According to DFT (LDA), PdTa [P4/nmm, #129] (+1% uniaxial deformation along [100]) has a mean atomic volume of 16 Å³ per atom.
According to hybrid DFT (HSE06), LaF3 (lanthanum fluoride) [P6_3/mmc, #194] (+2% uniaxial deformation along [0001]) has a strong-absorption edge at α = 10 × 10⁴ cm⁻¹ of 9.878 eV, a R(589 nm) of 5.487 %, an index of refraction at 589 nm of 1.612, an extinction coefficient at 589 nm of 0.000, an index of refraction at 193 nm of 1.711 and an extinction coefficient at 193 nm of 0.000. Measurements on unstrained LaF3 (P-3c1) find a refractive index of 1.592 (single crystal, at 1064 nm, 300 K).
At the DFT (PBEsol) level, HfLi4S4 [I-42m, #121] shows a static dielectric constant κ of 7.
According to SCAN, Cd2AgY3 [P-3m1, #164] has an electronic DOS in a window of about ±0.2 eV centered on the Fermi energy of 0.700 states/eV per atom.
According to DFT (r2SCAN), GaIn6P7 [R3, #146] has a mean atomic volume of 25 Å³ per atom.
At the rev-vdW-DF2 level, Hf3TiSe5Te3 [P3m1] (+2.4% uniaxial strain along [1-100], other dimensions held) shows an electronic DOS in a window of about ±0.4 eV centered on the Fermi energy of 0.320 states/eV per atom, a strain-induced change in total energy of 4.531 meV atom⁻¹ and a σ (uniaxial, tension positive) of 2.366 GPa.
At the hybrid DFT (HSE06) level, SrGeN2O8 [C2/m, #12] shows a computed lowest direct bandgap of 4.735 eV.
According to DFT (LDA), Sr2IrO4 (distrontium iridium tetroxide) [I4/mmm, #139] (remark: doubtful) has a mean atomic volume of 13 Å³ per atom. In the lab, Sr2IrO4 (I41/acd) shows a volume of 13.89 Å³/atom (diffraction).